First-principles data

[r²SCAN] ScInTe2 (space group R-3m): unit-cell edge length a = 4.232 Å, cell parameter along the c axis = 23.86 Å, theoretical density = 5.586 g/cm3, mean nearest-neighbor separation = 3.059 Å
[GGA-PBEsol] CePt (space group Cmcm): unit-cell edge length a = 3.789 Å, b lattice parameter = 10.91 Å, cell parameter along the c axis = 4.343 Å, theoretical density = 12.40 g/cm3, mean nearest-neighbor separation = 2.919 Å, shortest bond length from Pt to its first coordination sphere = 2.919 Å [lab value: a = 3.884, b = 10.845, c = 4.516 Å (diffraction, on the paper's own axes)]
[r2SCAN+D3(BJ)] C₆H₅ClN₂ (space group P-1): unit-cell edge length a = 6.361 Å, b lattice parameter = 7.322 Å, cell parameter along the c axis = 8.111 Å, theoretical density = 1.475 g/cm3, mean nearest-neighbor separation = 1.171 Å [lab value: a = 6.617, b = 7.655, c = 8.35 Å (single crystal, 123 K, single-crystal X-ray diffraction, on the paper's own axes)]
[GGA-PBEsol] FePt₃ (space group I4/mmm): unit-cell edge length a = 3.856 Å, cell parameter along the c axis = 7.702 Å, theoretical density = 18.59 g/cm3, mean nearest-neighbor separation = 2.725 Å, shortest bond length from Pt to its first coordination sphere = 2.725 Å, longest Pt–X distance (X = first-shell neighbor) = 2.727 Å [lab value: FePt3 (isoferroplatinum, Pm-3m): density = 18.41 g/cm³ (calculated from X-ray cell)]